Calculated properties

tetragonal LaSr2O3 (space group I4/mmm) by DFT (PBEsol) → net magnetic moment 0.00 μB per atom
CdPo (space group F-43m) by r2SCAN's bands fitted to HSE06's (with spin-orbit coupling) → band gap of the bands used, in HSE06 with spin-orbit coupling, negative for an overlap 0.00 eV
triclinic Th6Rb12Se19 (space group P1) by HSE06 hybrid DFT → calculated least direct gap 3.18 eV, calculated band gap with spin-orbit coupling 3.08 eV
monoclinic Ga2Pd7O10 (space group C2/m) by r2SCAN meta-GGA → net magnetic moment 0.00 μB per atom
hexagonal ScCu4La3O8 (space group P63/mmc) by r2SCAN meta-GGA → bulk modulus 116 GPa
triclinic MgGa(CN2)2(OH) (space group P1) by r2SCANh → calculated least direct gap 4.43 eV, calculated band gap with spin-orbit coupling 4.36 eV, density 2.54 g/cm³, energy above competing phases 171 meV/atom
monoclinic Pd3As2Se4 (space group C2/c) by r2SCAN+rVV10 → shear modulus 26 GPa, Young's modulus 68 GPa
rhombohedral Ga3In2O7 (space group R-3m) by r2SCAN meta-GGA → density 6.60 g/cm³, energy above competing phases 98 meV/atom, cohesive energy 4.62 eV/atom
cubic WN (space group Pm-3m) by r2SCAN meta-GGA → bulk modulus 374 GPa [experiment: WN (P-6m2): bulk modulus = 342 GPa (powder, hydrostatic volume compression)]
(001) monoclinic Sc4SbTeBr4 surface (space group P2/m) by r2SCAN meta-GGA → work function 3.70 eV
tetragonal GaIn3 (space group P4/mmm) by r2SCAN meta-GGA → volume 24.3 Å³ per atom
tetragonal V5Nb3O20 (space group P4/n) by r2SCAN+U → formation energy -2.57 eV per atom
(0001) trigonal BiLi6Te2 surface (space group P-3m1) by r2SCAN+D4 → work function 3.82 eV
monoclinic Bi2NbHf (space group P21/m) by r2SCAN+D4 → shear modulus 21 GPa, Young's modulus 55 GPa
Mg2GeO4 (space group Fd-3m) by HSE06 with spin-orbit coupling where it matters → mean electron effective mass 0.36 electron masses
Co2GaAs (space group Pmm2), compare: mixture by DFT (PBEsol) → band gap in PBEsol 0.00 eV